First-principles data

Formula  Space group  System  experiment  Theory  Remark  Result
IrSiPo  P21/c  (100) surface  -  DFT (r2SCAN)  -  ionisation energy 4.89 eV
Cu3Sb  Cmcm  -  -  DFT (r2SCAN)  -  bulk elastic modulus 104 GPa
Ta15C13  Immm  -  -  DFT (r2SCAN)  -  elastic shear modulus 195 GPa; elastic modulus 486 GPa
ZnBaO2  P3121  neutral missing oxygen atom, O-rich  -  hybrid DFT (HSE06)  -  formation energy E_f 4.49 eV
Ti2ThRb2O7  I4/mmm  -  -  DFT (r2SCAN)  -  bulk elastic modulus 87 GPa
Nb2Ga2Sr3BaO12  P42/mcm  -  -  DFT (r2SCAN)  -  density 6.10 g/cm^3; signed distance to the hull of all other phases (positive above) 3 meV per atom; cohesion energy 5.97 eV atom⁻¹
V3In2Na3O12  Ia-3d  -  -  DFT (r2SCAN)  -  elastic shear modulus 37 GPa; elastic modulus 96 GPa
Rh6SrAs4  P-6m2  -  -  DFT (LDA)  -  density 9.98 g/cm^3; total density of states (TDOS) at E_F 0.48 per eV per atom
Sc2BeCO2  P63mc  -  -  DFT (r2SCAN)  -  V/N 10.6 Å^3/atom
Sc4RuCl6  Pbam  -  -  r2SCAN+rVV10  -  bulk elastic modulus 23 GPa
ScNiCu2  Pmmn  -  -  DFT (r2SCAN)  -  V/N 13.3 Å^3/atom
Ta7Ba2O9S  P4/nmm  -  -  DFT (r2SCAN)  -  formation energy -2.46 eV atom⁻¹
BaZrN2  P4/nmm  -  smallest direct gap 1.99 eV (298 K, diffuse reflectance), band gap 1.97 eV (polycrystal, optical absorption edge)  r2SCANh  -  calculated min. direct gap 2.10 eV; calculated band gap with SOC 2.05 eV; density 5.86 g/cm^3; signed distance to the hull of all other phases (positive above) -139 meV per atom
Zr2ScTe2  I4/mmm  (001) surface  -  r2SCAN+rVV10  -  work function φ 4.24 eV
SnGaIn2HgP5  C2221  -  -  r2SCAN+rVV10  -  density 5.32 g/cm^3; signed distance to the hull of all other phases (positive above) 28 meV per atom; cohesion energy 3.26 eV atom⁻¹
CuAl3O6  C2  (110) surface  -  r2SCAN+U  may be polar  surface energy γ 1.78 J m⁻²